Calculated properties

We ran PBEsol on PbSi4CGe4 (space group R3m) and found that its volume is 21.0 Å³/atom.
When Ba2LaTaO6 (space group C2/m, monoclinic) (-2% (001) biaxial strain) is calculated with PET-OMAD-S (machine-learned potential), the energy relative to the unstrained cell is 5.170 meV/atom and the mean in-plane stress, positive in tension is -2.717 GPa.
When SrCaF4 (space group R-3m, rhombohedral) (+1.5% (0001) biaxial strain) is calculated with PET-OMAD-S (machine-learned potential), the energy relative to the unstrained cell is 2.475 meV/atom and the mean in-plane stress, positive in tension is 1.761 GPa.
We ran PW91 on TiW (space group Pm-3m, cubic) (+1% (001) biaxial strain) and found that its density of states within about 0.2 eV of the Fermi level is 1.711 states/eV per atom, its mean Fermi velocity is 4.331 10⁵ m/s, its energy relative to the unstrained cell is 1.676 meV/atom and its mean in-plane stress, positive in tension is 1.537 GPa.
When PbSnS3 (space group R3m) (+0.8% biaxial strain in the (0001) plane) is calculated with rev-vdW-DF2, the volume is 24.5 Å³/atom.
When Al2AsSb (space group R3m) is calculated with PBEsol+D3(BJ), the lowest optical phonon at the zone centre (negative if imaginary) is 53.10 cm⁻¹.
We ran PET-OMAD-S (machine-learned potential) on TiTaNbRu3 (space group Amm2, orthorhombic) (-1.2% (010) biaxial strain) and found that its energy relative to the unstrained cell is 4.533 meV/atom and its mean in-plane stress, positive in tension is -4.143 GPa.
When Zn3S2Te (space group P3m1, trigonal) is calculated with PET-OMat-S (machine-learned potential), the volume is 23.2 Å³/atom.
We ran HSE06@PBE on SiGe5N8 (space group Pm) (-1% biaxial strain in the (010) plane) and found that its calculated band gap is 4.20 eV.
We ran LDA on TiVO4 (space group P21/c, monoclinic) (+1.5% (001) biaxial strain, out-of-plane dimension fixed) and found that its mean distance to the nearest neighbour is 1.901 Å, its shortest distance from O to its first shell of neighbours is 1.893 Å and its longest distance from O to its first shell of neighbours is 1.976 Å.
We ran GW (G₀W₀@PBE) on wurtzite SiC (+2.25% shear, axes [1-100] and [0001]) and found that its calculated smallest direct gap is 4.987 eV. In experiments on unstrained SiC (cubic, F-43m), the smallest direct gap is 6.0 eV (300 K).
We ran WC on V4AlSe8 (space group F-43m) and found that its density of states within about 0.4 eV of the Fermi level is 0.411 states/eV per atom and its largest spin moment on one atom is 1.174 μB.
We ran r2SCAN+D3(BJ) on SbOBr3 (space group C2/m, monoclinic) and found that its formation energy is -0.84 eV/atom.
When delta-MoN (space group P63mc, hexagonal) (-3% [1-100] uniaxial strain, lateral dimensions fixed) is calculated with PBEsol (remark: doubtful: the cells may differ in a second way, such as a distortion that only some of them made, so their differences needn't come from the stated change), the density of states within about 0.4 eV of the Fermi level is 0.417 states/eV per atom, the energy relative to the unstrained cell is 18.12 meV/atom and the uniaxial stress, positive in tension is -18.97 GPa.
When wurtzite InAs (space group P63mc, hexagonal) is calculated with SevenNet-0 (machine-learned potential), the volume is 29.6 Å³/atom. Experimentally, InAs (F-43m) has a volume of 27.79 Å³/atom (diffraction).
We ran PW91 on Ga2AlNP2 (space group Imm2, orthorhombic) and found that its mean electron effective mass is 0.11 m_e.